When tetragonal SrCu2SiS4 (space group P-42c, No. 112) is calculated with hybrid DFT (HSE06), the calculated smallest direct gap is 2.045 eV. Experimentally, SrCu2SiS4 (P31) has a smallest direct gap of 3.4 eV (powder, diffuse reflectance).
We ran HSE12 on cubic MnCo2In (space group Fm-3m, No. 225) (remark: doubtful) and found that its lowest optical phonon at the zone centre (negative if imaginary) is 161.1 cm⁻¹.
When cubic La6C2BiSb (space group Fm-3m, No. 225) is calculated with HSE03, the density of states within about 0.2 eV of the Fermi level is 0.629 states/eV per atom, the shear modulus (Hill average) is 42.54 GPa, the Young's modulus (Hill average) is 105.0 GPa, the elastic constant C11 is 138.5 GPa, the elastic constant C12 is 29.57 GPa and the elastic constant C44 is 36.04 GPa.
We ran MACE-MPA-0 (machine-learned potential) on Co2Mn (space group I4/mcm) and found that its lowest optical phonon at the zone centre (negative if imaginary) is 111.3 cm⁻¹.